{"formula": "(11-20)-oriented CuPt-ordered GaP0.5As0.5 surface", "case": "3.9 Å film", "xc": "DFT (PBEsol)", "VBM depth below vacuum [eV]": 5.39}
{"formula": "TiGeO4", "sg": "Cmmm", "case": "(100) surface, 6.4 Å film", "xc": "r2SCAN+rVV10", "VBM depth below vacuum [eV]": 8.16}
{"formula": "trigonal HfSSe", "sg": "P3m1", "case": "2D sheet, 1 layer", "xc": "PBE0@PBE", "VBM depth below vacuum [eV]": 6.54}
{"formula": "epsilon-gallium selenide", "case": "2D sheet, 3 layers", "xc": "HSE06@PBE", "VBM depth below vacuum [eV]": 5.67, "expt.": "GaSe (P-6m2): ionisation energy 5.4 eV (ultraviolet photoemission in ultrahigh vacuum)"}
{"formula": "(10-10)-oriented wurtzite aluminum nitride surface", "sg": "P63mc", "case": "16.2 Å film", "xc": "DFT-LDA", "VBM depth below vacuum [eV]": 5.95, "expt.": "AlN (P63mc): ionisation energy 9.5 eV (air-exposed epitaxial film, unchanged after sputter and anneal, synchrotron ARUPS)"}
{"formula": "(11-20)-oriented trigonal Rb2PdC2 surface", "sg": "P-3m1", "case": "8.0 Å film", "xc": "HSE06@PBE", "VBM depth below vacuum [eV]": 3.56}
{"formula": "(100)-oriented tetragonal Cd2ZnS2Se surface", "sg": "I-4m2", "case": "4.1 Å film", "xc": "DFT (PBEsol)", "VBM depth below vacuum [eV]": 5.62}
{"formula": "tetragonal ordered Sn0.75Ge0.25O", "sg": "I4mm", "case": "2D sheet, 2 layers", "xc": "HSE06@PBE", "remark": "doubtful: the step to a band edge, which was taken from another method's bands, may not hold here", "VBM depth below vacuum [eV]": 5.13}
{"formula": "SnF2", "sg": "Fm-3m", "case": "(111) surface, 10.0 Å film", "xc": "DFT (PBEsol)", "VBM depth below vacuum [eV]": 5.69}
{"formula": "(010)-oriented monoclinic RbAgHfTe3 surface", "sg": "P21/m", "case": "12.5 Å film", "xc": "LAK", "VBM depth below vacuum [eV]": 4.79}
{"formula": "(11-20)-oriented trigonal In3As2Sb surface", "sg": "P3m1", "case": "8.8 Å film", "xc": "PBE+D3", "VBM depth below vacuum [eV]": 4.67}
{"formula": "(10-10)-oriented hexagonal Na2MgPb surface", "sg": "P63/mmc", "case": "4.5 Å film", "xc": "DFT (PBE)", "VBM depth below vacuum [eV]": 2.65}
{"formula": "MoSeS (molybdenum sulfide selenide)", "case": "2D sheet", "xc": "r2SCAN meta-GGA", "remark": "doubtful", "VBM depth below vacuum [eV]": 5.91}
{"formula": "Mg3ZnO4", "sg": "P4/mmm", "case": "(110) surface, 4.2 Å film", "xc": "HSEsol", "VBM depth below vacuum [eV]": 5.84}
{"formula": "rhombohedral Bi2S3 (bismuth sulfide)", "sg": "R-3m", "case": "2D sheet, 1 layer", "xc": "HSE06@PBE", "VBM depth below vacuum [eV]": 6.79}
{"formula": "(100)-oriented orthorhombic InAl2PAs2 surface", "sg": "Imm2", "case": "4.1 Å film", "xc": "HSE06@PBE", "VBM depth below vacuum [eV]": 5.97}
{"formula": "(11-20)-oriented trigonal ordered Ga0.5Al0.5As surface", "sg": "P3m1", "case": "6.0 Å film", "xc": "DFT (PBEsol)", "VBM depth below vacuum [eV]": 5.41}
{"formula": "BiSbSeTe2", "case": "sheet", "xc": "DFT (PBEsol)", "VBM depth below vacuum [eV]": 5.13}
{"formula": "InGaN2", "sg": "R3m", "case": "(11-20) surface, 8.5 Å film", "xc": "PW91", "VBM depth below vacuum [eV]": 5.13}
{"formula": "(11-20)-oriented rhombohedral InAlO3 surface", "sg": "R3c", "case": "7.8 Å film", "xc": "DFT (PBE)", "VBM depth below vacuum [eV]": 6.53}
{"formula": "monoclinic ordered WS0.5Se1.5", "sg": "P2/m", "case": "2D sheet, 1 layer", "xc": "PBE+D3(BJ)", "remark": "doubtful", "VBM depth below vacuum [eV]": 5.04}
{"formula": "tetragonal Na4SnS4 (sodium tetrathiostannate)", "sg": "P-421c", "case": "(001) facet, 6.9 Å film", "xc": "DFT (PBEsol)", "VBM depth below vacuum [eV]": 5.93}
{"formula": "(11-20)-oriented trigonal ordered In0.5Al0.5P surface", "sg": "P3m1", "case": "8.0 Å film", "xc": "DFT (PBE)", "VBM depth below vacuum [eV]": 5.58}
{"formula": "rhombohedral GeBi2Te4", "sg": "R-3m", "case": "2D sheet, 2 layers", "xc": "DFT-LDA", "VBM depth below vacuum [eV]": 5.11}
{"formula": "ordered MoSe1.75S0.25", "case": "2D sheet", "xc": "HSE06 hybrid DFT", "remark": "doubtful", "VBM depth below vacuum [eV]": 5.73}
{"formula": "(11-20)-oriented rhombohedral GaAlO3 surface", "sg": "R-3", "case": "9.9 Å film", "xc": "PBE+D3(BJ)", "VBM depth below vacuum [eV]": 7.17}
{"formula": "rhombohedral SnSb2Te4", "sg": "R-3m", "case": "2D sheet, 2 layers", "xc": "TPSS", "VBM depth below vacuum [eV]": 4.72}
{"formula": "(11-20)-oriented trigonal ordered CdSe0.5Te0.5 surface", "sg": "P3m1", "case": "6.8 Å film", "xc": "DFT (PBEsol)", "VBM depth below vacuum [eV]": 5.66}
{"formula": "BN", "case": "sheet", "xc": "HSE06 hybrid DFT", "VBM depth below vacuum [eV]": 6.62}
{"formula": "ordered InTe0.5S0.5", "case": "2D sheet", "xc": "PBE+D3", "VBM depth below vacuum [eV]": 5.23}
{"formula": "Al2PAs", "sg": "R3m", "case": "(11-20) surface, 7.9 Å film", "xc": "HSE06@PBE", "VBM depth below vacuum [eV]": 5.95}
{"formula": "3R-molybdenum disulfide", "case": "2D sheet, 4 layers", "xc": "PBE+D3(BJ)", "remark": "doubtful", "VBM depth below vacuum [eV]": 5.32, "expt.": "MoS2 (2H monolayer, P63/mmc): ionisation energy 6.02 eV (monolayer, UPS)"}